Computed values

monoclinic Ag₂Cu₃AuSn₂ (Pm), +1% (001) biaxial strain / DFT-LDA / volume: 15.8 Å³/atom
rhombohedral WSTe (R3m) / DFT-LDA / volume: 20.4 Å³/atom
In3Sb (Pm-3m) / DFT-LDA / volume: 25.1 Å³/atom
monoclinic Li₄TiCO₆ (C2), -2% (001) biaxial strain / DFT (PBEsol) / volume: 9.8 Å³/atom
monoclinic scandium orthoaluminate (Cc) / MACE-MPA-0 (machine-learned potential) / volume: 14.9 Å³/atom [experimental value: ScAlO3 (Pnma): volume 9.30 Å³/atom (293 K, diffraction)]
cubic titanium(IV) oxide (Fd-3m) / DFT (PBEsol) / volume: 24.2 Å³/atom [experimental value: TiO2 (P42/mnm): volume 10.41 Å³/atom (diffraction)]
trigonal CoAg (P3m1), ferromagnetic (11-20) planes stacked antiferromagnetically / DFT (PBEsol) / volume: 13.6 Å³/atom
trigonal LaBiGa₂O₆ (P-3m1) / MACE-MPA-0 (machine-learned potential) / volume: 14.2 Å³/atom
orthorhombic WMo₃S₈ (Imm2) / PBE+D3(BJ) / volume: 17.3 Å³/atom
tetragonal Ni₂AsBr (P-4m2), +1.2% uniaxial deformation along [100] / r2SCAN meta-GGA / volume: 18.6 Å³/atom
orthorhombic KScRu₂O₆ (Amm2) / DFT (PBE) / volume: 12.2 Å³/atom
hexagonal Co₂CuAl (P-6m2) / DFT (PBE) / volume: 11.9 Å³/atom